ZnVO<sub>3</sub> (space group C2/c, no. 15), moments aligned ferromagnetically
functional: PBEsol
density of states within about 0.4 eV of the Fermi level: 0.410 states/eV per atom
spin polarisation near the Fermi level: 90.13 %
largest spin moment on one atom: 1.344 μB

WMoO6 (space group R3m), -0.5% biaxial strain in the (0001) plane
functional: HSE06
strain normal to the (0001) plane: 0.444 %

Pt<sub>2</sub>ZnGe<sub>2</sub> (space group P-3m1, no. 164)
functional: PBEsol
formation energy: -0.35 eV/atom

Co3Pt4Cu (space group P4/mmm)
functional: PBEsol
lowest optical phonon at the zone centre (negative if imaginary): 55.73 cm⁻¹

CoPtNi<sub>2</sub>Si<sub>4</sub> (space group Pm, no. 6), +2% strain along [100], no Poisson relaxation
functional: PET-OMat-S (machine-learned potential)
energy relative to the unstrained cell: 4.738 meV/atom
uniaxial stress, positive in tension: 5.618 GPa

Zr2Ta2C3 (space group C2/m)
functional: PET-OMat-S (machine-learned potential)
shear modulus (Hill average): 128.7 GPa
Young's modulus (Hill average): 316.0 GPa
Poisson's ratio (Hill average): 0.228
longitudinal speed of sound in a polycrystal: 6.028 km/s
transverse speed of sound in a polycrystal: 3.579 km/s
elastic Debye temperature: 493.1 K

La2Fe2CoPtB4 (space group C222), -0.75% uniaxial strain along [001]
functional: PET-MAD-S 1.6 (machine-learned potential)
energy relative to the unstrained cell: 0.531 meV/atom
uniaxial stress, positive in tension: -1.649 GPa

Fe<sub>7</sub>Al<sub>2</sub> (space group P-3m1, no. 164), P = 2.5 GPa
functional: PET-OMat-S (machine-learned potential)
volume: 11.6 Å³/atom

MgCdZn<sub>4</sub>O<sub>6</sub> (space group Cm, no. 8)
functional: PBEsol
mean electron effective mass: 0.15 m_e

Hg<sub>2</sub>Cd<sub>3</sub>Se<sub>3</sub>Te<sub>2</sub> (space group Cm, no. 8)
functional: HSE06
formation energy: -0.52 eV/atom

PbMoO4 (space group I41/a), at 16 GPa
functional: LDA
mean electron effective mass: 0.77 m_e

half-Heusler HfPtPb
functional: PET-OMAD-S (machine-learned potential)
volume: 21.8 Å³/atom

ScGaN<sub>2</sub> (space group P-3m1, no. 164), keeping the InGaN<sub>2</sub> lattice
functional: M05
theoretical band gap: 2.26 eV

Fe3Ge (space group Pm-3m), -1% uniaxial strain along [001]
functional: SCAN+rVV10
volume: 12.0 Å³/atom
experimental value: unstrained Fe3Ge (P63/mmc): volume 12.21 Å³/atom (diffraction)

CdPt<sub>2</sub>Al (space group P4/mmm, no. 123)
functional: PBEsol
formation energy: -0.74 eV/atom

Ti<sub>3</sub>TaTl<sub>2</sub>C<sub>2</sub> (space group P3m1, no. 156)
functional: PET-MAD-S 1.6 (machine-learned potential)
elastic constant C44: 63.33 GPa
Poisson's ratio (Hill average): 0.252
longitudinal speed of sound in a polycrystal: 4.650 km/s
transverse speed of sound in a polycrystal: 2.677 km/s
elastic Debye temperature: 355.6 K

AuNdO<sub>2</sub> (space group R-3m, no. 166)
functional: HSE06
largest spin moment on one atom: 2.824 μB

Ba<sub>3</sub>SrCo<sub>2</sub>O<sub>9</sub> (space group P-3m1, no. 164)
functional: PBEsol
net magnetic moment: 0.27 μB/atom

VSnO4 (space group Pmc21)
functional: r2SCAN
remark: doubtful
hole mass (harmonic mean over directions): 4.261 m_e

ZrPtGa (space group P-62m)
functional: r2SCAN
formation energy: -1.08 eV/atom

Cr<sub>7</sub>Ge (space group Pm-3, no. 200)
functional: LDA
volume: 11.2 Å³/atom

ZnCd<sub>2</sub>Sn<sub>3</sub>O<sub>6</sub> (space group P4mm, no. 99), P = 6 GPa
functional: rev-vdW-DF2
theoretical smallest direct gap: 0.433 eV

TaNb<sub>3</sub>S<sub>8</sub> (space group Imm2, no. 44), P = 3 GPa
functional: optB88-vdW
density of states within about 0.4 eV of the Fermi level: 0.687 states/eV per atom

C<sub>10</sub>H<sub>8</sub>N<sub>2</sub> (space group P2<sub>1</sub>/c, no. 14), P = 1.5 GPa
functional: BEEF-vdW
remark: doubtful
mean electron effective mass: 5.45 m_e